PbHg2SeTe2 (space group Imm2, orthorhombic) by PET-OMAD-S (machine-learned potential) (remark: without LO-TO splitting) -> highest optical phonon frequency at Γ 140 cm^-1
Ca3BaO (space group Pm-3m, cubic) by DFT-PBEsol (remark: without LO-TO splitting) -> highest optical phonon frequency at Γ 215 cm^-1
Y2Sc3InN6 (space group P3m1, trigonal) by SevenNet-l3i5 (machine-learned potential) (remark: without LO-TO splitting) -> highest optical phonon frequency at Γ 612 cm^-1
Y2InGaO6 (space group P-6m2) by MACE-MPA-0 (machine-learned potential) (remark: without LO-TO splitting) -> highest optical phonon frequency at Γ 689 cm^-1
TiMo (space group Cmmm), +1% uniaxial strain along [010] by DFT-PBE (remark: without LO-TO splitting) -> highest optical phonon frequency at Γ 228 cm^-1
SbAlSe2Te, sheet, keeping the SbScSe2Te lattice by PET-OMat-S+D3(BJ) (machine-learned potential) (remark: without LO-TO splitting) -> highest optical phonon frequency at Γ 298 cm^-1
TiSe2, sheet by GFN1-xTB (tight binding) (remark: without LO-TO splitting) -> highest optical phonon frequency at Γ 242 cm^-1
Ti3Mn3Sn2 (space group P-6m2, hexagonal) by SevenNet-l3i5 (machine-learned potential) (remark: without LO-TO splitting) -> highest optical phonon frequency at Γ 241 cm^-1
TaSi2CGe2 (space group P3m1) by PET-OMAD-S (machine-learned potential) (remark: without LO-TO splitting) -> highest optical phonon frequency at Γ 772 cm^-1
CuPt-ordered GaAlAs2, uniaxial ε_[0001] = +3%, ε_⊥ = 0 by DFT-PBE (remark: without LO-TO splitting) -> highest optical phonon frequency at Γ 335 cm^-1
LuIn2GaO6 (space group R3) by MACE-MPA-0 (machine-learned potential) (remark: without LO-TO splitting) -> highest optical phonon frequency at Γ 590 cm^-1
HgZnTe2 (space group R3m), +2.4% biaxial strain in the (0001) plane by Stillinger-Weber (force field) (remark: without LO-TO splitting) -> highest optical phonon frequency at Γ 260 cm^-1
Al4P3As (space group I-42m, tetragonal), +1% (001) biaxial strain, out-of-plane dimension fixed by DFT-PBEsol (remark: without LO-TO splitting) -> highest optical phonon frequency at Γ 417 cm^-1
In6SbAs2P3 (space group P31m), -1% biaxial strain in the (0001) plane by PET-MAD-S 1.6 (machine-learned potential) (remark: without LO-TO splitting) -> highest optical phonon frequency at Γ 313 cm^-1
tetragonal HfO2 by DFT-PBE (remark: without LO-TO splitting) -> highest optical phonon frequency at Γ 658 cm^-1; vs experimental value: HfO2 (monoclinic, P21/c): highest zone-centre phonon = 774 cm⁻¹ (highest Raman-active mode, Raman spectroscopy)
SrSnO2 (space group R3m, rhombohedral) by MACE-MPA-0 (machine-learned potential) (remark: without LO-TO splitting) -> highest optical phonon frequency at Γ 484 cm^-1
LuF3 (space group P-3m1) by DFT-PBEsol (remark: without LO-TO splitting) -> highest optical phonon frequency at Γ 443 cm^-1; vs experimental value: LuF3 (Pnma): highest zone-centre phonon = 528 cm⁻¹ (295 K, polarized Raman)
β-GaS (space group P63/mmc) by r2SCAN+D4 (remark: without LO-TO splitting) -> highest optical phonon frequency at Γ 366 cm^-1; vs experimental value: highest zone-centre phonon = 359 cm⁻¹ (layered hexagonal, Raman spectroscopy)
Ti4CoNi3Si4 (space group Pm) by MACE-MPA-0 (machine-learned potential) (remark: without LO-TO splitting) -> highest optical phonon frequency at Γ 395 cm^-1
CuInSSe (space group Pmm2, orthorhombic), uniaxial [100] strain of -2.25% by MACE-MPA-0 (machine-learned potential) (remark: without LO-TO splitting) -> highest optical phonon frequency at Γ 270 cm^-1
Zn2SeTe (space group R3m, rhombohedral), uniaxial ε_[0001] = +2%, ε_⊥ = 0 by CHGNet 0.3.0 (machine-learned potential) (remark: without LO-TO splitting) -> highest optical phonon frequency at Γ 169 cm^-1
MgCd2ZnSe4 (space group I-4, tetragonal) by PET-OMat-S (machine-learned potential) (remark: without LO-TO splitting) -> highest optical phonon frequency at Γ 275 cm^-1
1T-PtTe2, (10-10) plane strained biaxially by -1% by PBE+D3(BJ) (remark: without LO-TO splitting) -> highest optical phonon frequency at Γ 173 cm^-1
t-ZrO2 by DFT-PBEsol (remark: without LO-TO splitting) -> highest optical phonon frequency at Γ 641 cm^-1; vs experimental value: highest zone-centre phonon = 648 cm⁻¹ (tetragonal, powder, Raman spectroscopy)
FePtPd6 (space group Cmcm, orthorhombic) by EAM (force field) (remark: without LO-TO splitting) -> highest optical phonon frequency at Γ 224 cm^-1
RbYOTe (space group Pmm2, orthorhombic), -2.25% (001) biaxial strain, out-of-plane dimension fixed by DFT-PBE (remark: without LO-TO splitting) -> highest optical phonon frequency at Γ 395 cm^-1
SnS2, sheet, biaxially strained in plane by +3% by DFT-PBE (remark: without LO-TO splitting) -> highest optical phonon frequency at Γ 324 cm^-1
Zn3SeTe2 (space group I4/mmm, tetragonal) by PET-OMAD-S (machine-learned potential) (remark: without LO-TO splitting) -> highest optical phonon frequency at Γ 160 cm^-1
trigonal Te, 3 GPa by vdW-DF-C09 (remark: without LO-TO splitting) -> highest optical phonon frequency at Γ 124 cm^-1; vs experimental value: Te (P3221) at ambient pressure: highest zone-centre phonon = 142 cm⁻¹ (Raman)
ScAl3O6 (space group R3, rhombohedral) by MACE-MPA-0 (machine-learned potential) (remark: without LO-TO splitting) -> highest optical phonon frequency at Γ 704 cm^-1
Li2PdH4 (space group I4/mmm) by PET-OMat-S (machine-learned potential) (remark: without LO-TO splitting) -> highest optical phonon frequency at Γ 1854 cm^-1
AuInSe2 (space group P3m1, trigonal) by MACE-MPA-0 (machine-learned potential) (remark: without LO-TO splitting) -> highest optical phonon frequency at Γ 183 cm^-1